First-principles data

crystal; space group; system; method; result; experiment
tetragonal YV4Al8; I4/mmm; -; PBE; "lattice constant a 9.095 angstrom; c 5.230 angstrom"; -
orthorhombic Ag3CuCo2Sn2; Amm2; under uniaxial strain of -1.5% in the [100] direction; PBEsol; "lattice constant a 4.436 angstrom; cell length b 5.746 angstrom; c 9.753 angstrom; ρ_calc 9.918 g/cm^3; mean NN distance 2.639 angstrom; shortest center-to-vertex distance in the Co coordination polyhedron 2.446 angstrom"; -
BaPbTi2O6; Pmm2; -; PBEsol; "lattice constant a 3.935 angstrom; cell length b 7.856 angstrom; c 4.090 angstrom; ρ_calc 7.043 g/cm^3; mean NN distance 2.043 angstrom"; -
CdMg3O4; -; sheet; PBEsol; "lattice constant a 4.060 angstrom; cell length b 7.776 angstrom; mean NN distance 1.992 angstrom; vertical height h between the lowest and highest atoms 1.103 angstrom"; -
orthorhombic W2MoO9; Cmmm; biaxially strained by -3% in the (100) plane; PBEsol; "lattice constant a 7.455 angstrom; cell length b 12.38 angstrom; c 3.678 angstrom; ρ_calc 5.943 g/cm^3; mean NN distance 1.862 angstrom; shortest center-to-vertex distance in the O coordination polyhedron 1.839 angstrom"; -
orthorhombic BaSrRu2O6; Amm2; biaxially strained by -2.4% in the (001) plane; PBEsol; "lattice constant a 7.271 angstrom; cell length b 3.162 angstrom; c 10.54 angstrom; ρ_calc 7.168 g/cm^3; mean NN distance 2.087 angstrom; shortest center-to-vertex distance in the Sr coordination polyhedron 2.525 angstrom"; -
trigonal Pb2SbI; P3m1; -; PBE; "lattice constant a 4.663 angstrom; c 8.963 angstrom; ρ_calc 6.525 g/cm^3; mean NN distance 3.194 angstrom"; -
monoclinic InAlNSb; Pm; biaxially strained by +0.8% in the (001) plane; PBE+D3(BJ); "lattice constant a 5.741 angstrom; cell length b 3.233 angstrom; c 8.612 angstrom; ρ_calc 5.771 g/cm^3; mean NN distance 2.203 angstrom; shortest center-to-vertex distance in the N coordination polyhedron 1.877 angstrom"; -
orthorhombic AlGaPAs; Pmc21; -; PBEsol; "lattice constant a 3.923 angstrom; cell length b 6.790 angstrom; c 6.458 angstrom; ρ_calc 3.912 g/cm^3; mean NN distance 2.386 angstrom; shortest center-to-vertex distance in the As coordination polyhedron 2.438 angstrom"; -
trigonal GaAlSb2; P3m1; under uniaxial strain of -1.5% in the [11-20] direction; PBEsol; "lattice constant a 4.327 angstrom; c 21.45 angstrom; ρ_calc 4.922 g/cm^3; mean NN distance 2.643 angstrom; shortest center-to-vertex distance in the Al coordination polyhedron 2.646 angstrom; longest Al–neighbour distance in the first coordination sphere 2.679 angstrom"; -
monoclinic Sn2BiSb3Te8; Cm; biaxially strained by -1.5% in the (100) plane; rev-vdW-DF2; "lattice constant a 28.27 angstrom; cell length b 4.321 angstrom; c 7.493 angstrom; ρ_calc 6.676 g/cm^3; mean NN distance 3.066 angstrom; shortest center-to-vertex distance in the Te coordination polyhedron 2.991 angstrom"; -
tetragonal TbNiGaSi; I41/amd; -; PBE; "lattice constant a 4.002 angstrom; c 34.64 angstrom"; -
rhombohedral BaHgTe2; R-3m; -; PBEsol; "lattice constant a 4.670 angstrom; c 21.99 angstrom; ρ_calc 7.112 g/cm^3; mean NN distance 3.187 angstrom"; -
trigonal Ti2WMoS8; P3m1; -; rev-vdW-DF2; "lattice constant a 3.237 angstrom; c 24.31 angstrom; ρ_calc 4.757 g/cm^3; mean NN distance 2.420 angstrom; shortest center-to-vertex distance in the S coordination polyhedron 2.410 angstrom; longest S–neighbour distance in the first coordination sphere 2.430 angstrom"; -
monoclinic Na3ScF6; P21/c; -; PBEsol; "lattice constant a 5.573 angstrom; cell length b 5.813 angstrom; c 9.750 angstrom; ρ_calc 2.887 g/cm^3; mean NN distance 2.093 angstrom; conventional unit cell angle β 123.9 °"; a = 5.602 Å (diffraction, on the paper's own axes), density 2.87 g/cm³ (β, X-ray density, X-ray diffraction)
orthorhombic GeSiO4; Cmmm; biaxially strained by +2% in the (100) plane; PBEsol; "lattice constant a 6.020 angstrom; cell length b 6.252 angstrom; c 2.841 angstrom; ρ_calc 5.116 g/cm^3; mean NN distance 1.818 angstrom; shortest center-to-vertex distance in the Si coordination polyhedron 1.792 angstrom"; -
As; -; two-dimensional crystal; r²SCAN; "lattice constant a 3.575 angstrom; mean NN distance 2.479 angstrom; vertical height h between the lowest and highest atoms 1.373 angstrom"; -
Al; -; 4 GPa; PBEsol; "lattice constant a 3.955 angstrom; ρ_calc 2.898 g/cm^3; mean NN distance 2.796 angstrom; shortest center-to-vertex distance in the Al coordination polyhedron 2.796 angstrom; longest Al–neighbour distance in the first coordination sphere 2.796 angstrom; (V − V0)/V0 -4.298 %"; "Al (cubic, Fm-3m) at ambient pressure: density 2.7 g/cm³ (293 K); Al (fcc, Fm-3m) at ambient pressure: a = 4.05 Å (298 K, X-ray diffraction)"
monoclinic HfTa2C3; C2/m; -; PBE; "lattice constant a 5.546 angstrom; cell length b 9.609 angstrom; c 5.557 angstrom; ρ_calc 13.71 g/cm^3; mean NN distance 2.252 angstrom; conventional unit cell angle β 109.4 °"; -
tetragonal Hf3NbO8; P-4m2; -; PBE; "lattice constant a 3.596 angstrom; c 10.43 angstrom; ρ_calc 9.311 g/cm^3; mean NN distance 2.062 angstrom; shortest center-to-vertex distance in the Hf coordination polyhedron 2.067 angstrom; longest Hf–neighbour distance in the first coordination sphere 2.068 angstrom"; -
orthorhombic TiMoSi4; Amm2; -; PBE; "lattice constant a 3.567 angstrom; cell length b 3.489 angstrom; c 13.79 angstrom; ρ_calc 4.959 g/cm^3; mean NN distance 2.500 angstrom"; -
trigonal HfTi3AlN3; P-3m1; under uniaxial strain of +1% in the [0001] direction; LDA; "lattice constant a 2.989 angstrom; c 23.73 angstrom; ρ_calc 7.077 g/cm^3; mean NN distance 2.184 angstrom; shortest center-to-vertex distance in the N coordination polyhedron 2.051 angstrom; longest N–neighbour distance in the first coordination sphere 2.177 angstrom"; -
VSnS4; -; two-dimensional crystal; PBE; "lattice constant a 3.470 angstrom; cell length b 6.293 angstrom; mean NN distance 2.425 angstrom; vertical height h between the lowest and highest atoms 2.872 angstrom"; -
WO3; P4/nmm; +2% uniaxial strain along [110]; PBEsol; "lattice constant a 5.395 angstrom; c 3.883 angstrom; ρ_calc 6.814 g/cm^3; mean NN distance 1.849 angstrom; shortest center-to-vertex distance in the W coordination polyhedron 1.781 angstrom; longest W–neighbour distance in the first coordination sphere 2.101 angstrom"; "unstrained WO3 (P21/c): density 7.27 g/cm³; unstrained WO3 (α (tetragonal), P4/nmm): a = 5.25, c = 3.915 Å (phase stable 720 to 900 C)"